Compound	Space group	Case	Functional	Volume [Å³ per atom]	experiment
bcc SF6	Im-3m	at 8 GPa	rVV10	11	SF6 (C2/m) at ambient pressure: volume 12.64 Å³/atom (diffraction)